DFT results

compound; symmetry; measured; method; remark; result
NaY11Zr3TcO24; P1, #1; -; r²SCAN; the magnetic order is undecided; "maximum on-site magnetic moment 2.97 μB; net magnetization 0.10 T; lowest energy among non-FM spin configurations, referenced to FM 0.0 meV per magnetic atom"
Ba16BeV7F48; P-1, #2; -; r2SCAN+U; the magnetic order is undecided; "maximum on-site magnetic moment 2.22 μB; net magnetization 0.03 T; lowest energy among non-FM spin configurations, referenced to FM 0.0 meV per magnetic atom"
cubic pyrochlore Gd2Pt2O7; -; -; BEEF-vdW; -; "maximum on-site magnetic moment 6.80 μB; net magnetization 0.00 T; lowest energy among non-FM spin configurations, referenced to FM -4 meV per magnetic atom"
ferripyrophyllite (FeSi2O5(OH)); P-1, #2; -; r2SCAN+U+rVV10; the magnetic order is undecided; "maximum on-site magnetic moment 4.05 μB; net magnetization 0.53 T; lowest energy among non-FM spin configurations, referenced to FM 0.0 meV per magnetic atom"
FeAg6Al2; I4/mmm, #139; -; r²SCAN; -; "maximum on-site magnetic moment 1.37 μB; net magnetization 0.00 T; modulus of the electron spin polarization P(EF) 0.00 %; lowest energy among non-FM spin configurations, referenced to FM -215.8 meV per magnetic atom"
TiAgAu; Pnma, #62; -; r²SCAN; -; "maximum on-site magnetic moment 0.76 μB; net magnetization 0.00 T; modulus of the electron spin polarization P(EF) 0.00 %; lowest energy among non-FM spin configurations, referenced to FM -23 meV per magnetic atom"
Mn4NiBi4; P-1, #2; -; r²SCAN; the magnetic order is undecided; "maximum on-site magnetic moment 3.94 μB; net magnetization 0.00 T; modulus of the electron spin polarization P(EF) 0.00 %; lowest energy among non-FM spin configurations, referenced to FM -1 meV per magnetic atom"
manganese dioxide; Pbcn, #60; MnO2 (rutile, P42/mnm): ordered moment 2.34 μB (for Mn, neutron scattering); r2SCAN+U; -; "maximum on-site magnetic moment 2.51 μB; net magnetization 0.00 T; lowest energy among non-FM spin configurations, referenced to FM -13 meV per magnetic atom"
Cs2CuMnSe2S2; Fdd2, #43; -; r²SCAN; the magnetic order is undecided; "maximum on-site magnetic moment 2.26 μB; net magnetization 0.09 T; lowest energy among non-FM spin configurations, referenced to FM 1 meV per magnetic atom"
Hf2Sn2C; P-3m1; -; r²SCAN; the magnetic order is undecided; "maximum on-site magnetic moment 0.06 μB; net magnetization 0.04 T; modulus of the electron spin polarization P(EF) 35 %; lowest energy among non-FM spin configurations, referenced to FM 1.6 meV per magnetic atom"
Ti2ZnN; P-3m1, #164; -; revTPSS; the magnetic order is undecided; "maximum on-site magnetic moment 0.11 μB; net magnetization 0.06 T; modulus of the electron spin polarization P(EF) 22 %"
Pb2Co3VF12; R3, #146; -; HSE06; -; "maximum on-site magnetic moment 2.64 μB; net magnetization 0.00 T; lowest energy among non-FM spin configurations, referenced to FM -17 meV per magnetic atom"
RbMnZnAs2; Cccm; -; r²SCAN; -; "maximum on-site magnetic moment 3.70 μB; net magnetization 0.00 T; modulus of the electron spin polarization P(EF) 0.00 %; lowest energy among non-FM spin configurations, referenced to FM -15 meV per magnetic atom"
GdSc23Te12S24; Pmm2, #25; -; r2SCAN+rVV10; the magnetic order is undecided; "maximum on-site magnetic moment 6.95 μB; net magnetization 0.05 T; lowest energy among non-FM spin configurations, referenced to FM 0.0 meV per magnetic atom"
Pd29Se4; P-42m; -; r²SCAN; the magnetic order is undecided; "maximum on-site magnetic moment 0.46 μB; net magnetization 0.15 T; modulus of the electron spin polarization P(EF) 58 %; lowest energy among non-FM spin configurations, referenced to FM 0.0 meV per magnetic atom"
Na2V(PO4)2; P-3, #147; -; r2SCAN+U; the magnetic order is undecided; "maximum on-site magnetic moment 0.84 μB; net magnetization 0.07 T; lowest energy among non-FM spin configurations, referenced to FM 0.0 meV per magnetic atom"
FeAs3; C2/c, #15; -; r²SCAN; -; "maximum on-site magnetic moment 0.50 μB; net magnetization 0.00 T; lowest energy among non-FM spin configurations, referenced to FM -3 meV per magnetic atom"
TiV4MoO9; P-3, #147; -; HSE06; -; "maximum on-site magnetic moment 1.76 μB; net magnetization 0.00 T; lowest energy among non-FM spin configurations, referenced to FM -145 meV per magnetic atom"
L10 MnPd; P4/mmm; MnPd (CuAuI type, P4/mmm): ordered moment 4.4 μB (for Mn, 298 K, neutron diffraction); r²SCAN; -; "maximum on-site magnetic moment 4.12 μB; net magnetization 0.00 T; modulus of the electron spin polarization P(EF) 0.00 %; lowest energy among non-FM spin configurations, referenced to FM -162 meV per magnetic atom"
GdBi15Te15Se16S; P1; -; r2SCAN+rVV10; the magnetic order is undecided; "maximum on-site magnetic moment 7.00 μB; net magnetization 0.05 T; lowest energy among non-FM spin configurations, referenced to FM 0.0 meV per magnetic atom"
NaGdZn6Ni12O32; Cm; -; HSE06; the magnetic order is undecided; "maximum on-site magnetic moment 6.81 μB; net magnetization 0.16 T"
Ca2CrTiO6; P2_1/c, #14; -; r2SCAN+U; -; "maximum on-site magnetic moment 1.68 μB; net magnetization 0.22 T; lowest energy among non-FM spin configurations, referenced to FM 7 meV per magnetic atom"
Hf29TiO32N18; Cm; -; r²SCAN; the magnetic order is undecided; "maximum on-site magnetic moment 1.17 μB; net magnetization 0.02 T; lowest energy among non-FM spin configurations, referenced to FM 0.0 meV per magnetic atom"
CsLiMnAs2; I-4m2, #119; -; r²SCAN; -; "maximum on-site magnetic moment 3.64 μB; net magnetization 0.26 T; modulus of the electron spin polarization P(EF) 100 %; lowest energy among non-FM spin configurations, referenced to FM 5.4 meV per magnetic atom"
Cu3Pt2Ta2O12; Pn-3, #201; -; r2SCAN+U; the magnetic order is undecided; "maximum on-site magnetic moment 0.67 μB; net magnetization 0.17 T; lowest energy among non-FM spin configurations, referenced to FM 0.0 meV per magnetic atom"
Zr24Au10C12AsP; P2_1/m, #11; -; r²SCAN; the magnetic order is undecided; "maximum on-site magnetic moment 0.02 μB; net magnetization 0.01 T; modulus of the electron spin polarization P(EF) 1 %"
V3(BO3)2; Pnnm; -; r2SCAN+U; -; "maximum on-site magnetic moment 2.25 μB; net magnetization 0.00 T; lowest energy among non-FM spin configurations, referenced to FM -78 meV per magnetic atom"
BaLaCuTiO6; Pma2, #28; -; r2SCAN+U; -; "maximum on-site magnetic moment 0.69 μB; net magnetization 0.00 T; lowest energy among non-FM spin configurations, referenced to FM -56 meV per magnetic atom"
ZrWCo4; F-43m, #216; -; r²SCAN; -; "maximum on-site magnetic moment 1.62 μB; net magnetization 0.99 T; modulus of the electron spin polarization P(EF) 25 %; lowest energy among non-FM spin configurations, referenced to FM 79 meV per magnetic atom"
LiNi8Ga3O16; C2, #5; -; r2SCAN+U; -; "maximum on-site magnetic moment 1.63 μB; net magnetization 0.43 T; modulus of the electron spin polarization P(EF) 100 %; lowest energy among non-FM spin configurations, referenced to FM 7 meV per magnetic atom"
MnReSbO7; P-3, #147; -; r2SCAN+U+rVV10; -; "maximum on-site magnetic moment 4.20 μB; net magnetization 0.00 T; lowest energy among non-FM spin configurations, referenced to FM -5 meV per magnetic atom"
Cu3HfTa3O12; R3, #146; -; r²SCAN; the magnetic order is undecided; "maximum on-site magnetic moment 0.62 μB; net magnetization 0.11 T; lowest energy among non-FM spin configurations, referenced to FM 0.0 meV per magnetic atom"